Computed values

## low clinoenstatite MgSiO3, (010) plane strained biaxially by +0.8%
DFT-r2SCAN results
cell volume per atom: 10 Å3/atom
experiment: unstrained MgSiO3 (P21/c): volume = 10.46 Å³/atom (diffraction)

## Ti3Nb2Al3 in No. 193
PET-MAD-S 1.6 (machine-learned potential) results
cell volume per atom: 17 Å3/atom

## CaCoBO4 in No. 37
PBE+U results
cell volume per atom: 14 Å3/atom

## Ba3ZrTi2O9 in No. 99, +1% [100] uniaxial strain
MACE-MPA-0 (machine-learned potential) results
cell volume per atom: 14 Å3/atom

## Na2TlIn in F-43m
DFT-PBE results
cell volume per atom: 27 Å3/atom

## SbB2N3 in No. 42
rev-vdW-DF2 results
cell volume per atom: 11 Å3/atom

## InGe in No. 119
DFT-r2SCAN results
cell volume per atom: 23 Å3/atom

## ordered Ni2In0.5Ga0.5Zn in No. 47
DFT-PBEsol results
cell volume per atom: 12 Å3/atom